Crystal; Symmetry; Case; Functional; Remark; net magnetic moment μ [μB per atom]; measured
Mn4GaAlB4; C2/m; -; revPBE; -; 0.17; -
Ba2SrMn5; Ama2; -; DFT-PBE; -; 0.00; -
MnNiO2; P2/m; -; LAK; -; 0.00; -
IrCo; R-3m; (11-20)-plane biaxial strain: -2.4%; DFT-PBEsol; -; 0.00; -
PrBiTe2Cl2; P4mm; -; DFT-r2SCAN; -; 0.33; -
Nd2ZnO4; I4/mmm; -; DFT-PBEsol; -; 0.86; -
MgFeO3; R-3; (0001)-plane biaxial strain: +4.5%; BLYP; -; 0.40; -
VSSe; P3m1; +0.8% biaxial strain in the (0001) plane; PBE+D3(BJ); doubtful; 0.17; -
Fe2AlB2; Cmmm; -; DFT-PBE; -; 0.53; saturation moment per atom = 0.5 μB (orthorhombic AlFe2B2 type, powder, SQUID magnetometry)
Na4NiV2O6; C2/m; -; PBE+U; -; 0.00; -
yttrium orthochromite (YCrO3); Pnma; +2.4% [100]/[001] shear strain; DFT-PBE; not the ground state; 0.60; -
lepidocrocite (HFeO2); Cmcm; under 10 GPa pressure; DFT (LDA); not the ground state; 1.06; -
KMgNdHg; F-43m; -; DFT-PBEsol; -; 1.03; -
MnNiCl4; Cmmm; +1.5% [001]/[010] shear strain; PBEsol+U; -; 0.50; -
RbMnB3F12; Cm; -; PBE+U; -; 0.29; -
Hf10CoSb5; I422; -; DFT-PBE; -; 0.05; -
ErGa3; Pm-3m; under 10 GPa pressure; DFT-r2SCAN; -; 0.67; -
CuZn2I6; -; sheet; DFT-HSE06; doubtful: the k-mesh, or the interpolation on it, may be too coarse; 0.04; -
Fe3CoPdNi; P4mm; -; optB88-vdW; -; 1.87; -
iron tribromide (FeBr3); R-3; (0001)-plane biaxial strain: +2.4%; HSE03; -; 0.00; -
MnFePt2Ni4; Pmm2; -; TPSS; -; 1.26; -
trirutile cobalt(II) tantalate; -; in the ferromagnetic phase; DFT (LDA); -; 0.33; -
Rb2AgNiF6; Fm-3m; -; PBE+U; -; 0.10; -
Na2Mn3Te3O16; C2; -; DFT-r2SCAN; -; 0.38; -